Computed values

cubic cesium lead bromide (Pm-3m) | r²SCAN | hole eff. mass (directional harmonic avg.): 0.175 m0; vs measured: CsPbBr3 (Pnma): hole mass = 0.26 m_e (angle-resolved photoelectron spectroscopy)
YAlN2 (P-6m2) | PBE | hole eff. mass (directional harmonic avg.): 0.165 m0 | isotropic shear modulus μ (Hill approximation): 51.54 GPa | VRH-averaged elastic modulus E: 138.1 GPa | elastic modulus C11: 189.5 GPa | elastic modulus C12: 157.9 GPa